First-principles data

| Crystal | Space group | System | Method | Remark | Result | measured |
|---|---|---|---|---|---|---|
| ScNb₂VB₄ | Amm2 | - | MACE-MPA-0 (machine-learned potential) | - | isotropic shear modulus μ (Hill approximation) 145.8 GPa; Young's modulus (Voigt–Reuss–Hill average) 365.6 GPa; Voigt-Reuss-Hill Poisson ratio ν_VRH 0.254; longitudinal sound velocity v_l (polycrystalline) 8.520 km/s; polycrystalline transverse sound velocity 4.893 km/s; elastic-constant Debye temperature T_D 725.9 K | - |
| CoCuAl2 | Pmn21 | - | PW91 | - | N(E) within ~0.2 eV of E_F 0.467 states/eV per atom | - |
| PtPdGeSi | P2₁/m | - | PET-MAD-S 1.6 (machine-learned potential) | - | ΔH_f -0.52 eV per atom | - |
| (11-20) CoFe surface | R-3m | 7.4 Å film | DFT (PBEsol) | - | surface energy per unit area 2.75 J m-2 | - |
| Li₂H₄O₂BrCl | P2₁/m | - | r2SCAN meta-GGA | doubtful: it includes the strain energy of another functional's geometry | ΔH_mix relative to LiH₂OCl (Cmcm) and LiH₂OBr (Cmcm) 3.389 meV/atom | - |
| PtPdSi2 | P21/m | (010) surface, 5.3 Å film | DFT (PBEsol) | - | mean distance to the closest neighbouring atom 2.382 Å; distance between the top and bottom atomic planes of the slab 3.406 Å; shortest interatomic distance 2.357 Å | - |
| Zn2SSe | P3m1 | - | DFT (PBE) | - | calculated lowest direct bandgap 1.577 eV | - |
| (110) RuFe₂Ni surface | P4/mmm | 6.3 Å film | DFT (PBE) | - | net magnetic moment μ 1.49 μB per atom | - |
| BiSb3Se2Te4 | P1 | neutral Bi-on-Sb antisite (site 1 of 3), 30-atom cell | HSE06 hybrid DFT | - | calculated largest energy gap near the Fermi level 0.390 eV; calculated electronic gap between occupied and empty levels 0.390 eV | - |
| In₃GaAl₂P₆ | P3m1 | - | vdW-DF-C09 | - | calculated largest energy gap near the Fermi level 0.868 eV; calculated electronic gap between occupied and empty levels 0.868 eV | - |
| HfW2TiO8 | Cmmm | (010) surface, 3.4 Å film | DFT (PBEsol) | - | N(E) within ~0.2 eV of E_F 0.635 states/eV per atom | - |
| BiSbSeTe2 | R3m | - | PBE+D3(BJ) | - | V/N 30.7 Å^3/atom | - |
| TiNbO₄ | Cmmm | - | vdW-DF-C09 | - | V/N 11.1 Å^3/atom | - |
| TaWN₂ | Pmm2 | Hᵢ[0], 24-atom cell, from the pure elements | AM05 | doubtful: it includes the strain energy of another functional's geometry | E_f 1.32 eV | - |
| Sn₅GeN₈ | Pm | - | DFT (PBEsol) | doubtful: the gap is so narrow that the bands may be inverted | hole eff. mass (directional harmonic avg.) 2.148 m_e | - |
| (11-20) InGaS₃ surface | R3c | 12.7 Å film | HSE06@PBE | - | CBM depth below vacuum 4.90 eV | - |
| Cd₂HgCl₆ | C2/m | - | PBEsol+D3(BJ) | doubtful: it includes the strain energy of another functional's geometry | ΔH_f -1.03 eV per atom | - |
| chromium (Cr) | Im-3m | (111) surface plane, 6.5 Å film | r2SCAN meta-GGA | - | mean distance to the closest neighbouring atom 2.297 Å; distance between the top and bottom atomic planes of the slab 5.255 Å; shortest interatomic distance 2.212 Å | - |
| Mg₄ZnO₅ | I4/mmm | - | revPBE+D3(BJ) | doubtful: it includes the strain energy of another functional's geometry | ΔH_f -2.58 eV per atom | - |
| AuCu₃Sn₄ | P-3m1 | - | MACE-MPA-0 (machine-learned potential) | - | isotropic shear modulus μ (Hill approximation) 21.99 GPa; Young's modulus (Voigt–Reuss–Hill average) 59.82 GPa; stiffness matrix element C11 94.32 GPa; stiffness matrix element C12 67.57 GPa; stiffness matrix element C13 48.90 GPa; stiffness matrix element C33 122.5 GPa | - |
| GST (Ge₂Sb₂Te₅) | Cm | (010) surface plane, 9.0 Å film | DFT-LDA | - | work function φ 4.91 eV | Ge2Sb2Te5 (metastable rock salt, Fm-3m): work function = 5.1 eV (film, (111) face, laser photoemission) |
| (11-20) NaSnP surface | P6₃mc | 3.8 Å film | DFT-LDA | - | CBM depth below vacuum 3.34 eV | - |
| Sn₄As₃ | R-3m | Va_Sn[0] (6-fold site), 28-atom cell, Sn-rich | DFT (PBEsol) | - | E_f 1.03 eV | - |
| Pb3CdS4 | R-3m | - | DFT (PBE) | - | stiffness matrix element C13 42.76 GPa; stiffness matrix element C33 85.17 GPa; stiffness matrix element C44 26.97 GPa; Voigt-Reuss-Hill Poisson ratio ν_VRH 0.328; longitudinal sound velocity v_l (polycrystalline) 3.507 km/s; polycrystalline transverse sound velocity 1.774 km/s | - |
| In2Ga3AlAs3P3 | Cm | - | MACE-MPA-0 (machine-learned potential) | - | isotropic shear modulus μ (Hill approximation) 33.07 GPa; Young's modulus (Voigt–Reuss–Hill average) 85.54 GPa; highest phonon frequency at q = 0 for the cell used in the calculation 397.1 cm-1; ΔH_mix relative to In₂Ga₃AlP₆ (Cm) and In₂Ga₃AlAs₆ (Cm) 2.656 meV/atom; Voigt-Reuss-Hill Poisson ratio ν_VRH 0.293; estimated Vickers hardness (empirical correlation) 4.993 GPa | - |
| Mg3STe2 | P-3m1 | (11-20) surface, 6.0 Å film | DFT (PBEsol) | - | VBM depth below vacuum 4.49 eV | - |
| LuGaAl₂O₆ | R3 | Cd_Ga, 1 in 4 | SevenNet-l3i5 (machine-learned potential) | - | ΔE_sub 2.89 eV | - |
| Bi3SbTe6 | Pm | sheet, 2 layers | PBE+D3(BJ) | - | energy of cleavage 0.45 J m-2 | - |
| PtPdSi | I-4m2 | Ge substituting for Si, 1 in 8 | r2SCAN meta-GGA | - | N(E) within ~0.4 eV of E_F 0.411 states/eV per atom | - |
| iridium (Ir) | - | - | DFT (PBEsol) | - | N(E) within ~0.2 eV of E_F 0.895 states/eV per atom; average band velocity magnitude at E_F 8.040 10⁵ m/s | - |
| Sn₂TiSiO₈ | Immm | - | RPBE | doubtful: it includes the strain energy of another functional's geometry | ΔH_mix relative to SnSiO₄ (Cmmm) and SnTiO₄ (Cmmm) 14.50 meV/atom | - |
| stannous fluoride (SnF₂) | P4₁2₁2 | Li_Sn, 1 in 8 | DFT (PBE) | - | unit-cell edge length a 5.183 Å; c-axis length 8.091 Å; average nearest-neighbor distance at the 4-coordinate dopant site 2.020 Å; relative variation of the volume per atom -6.766 % | - |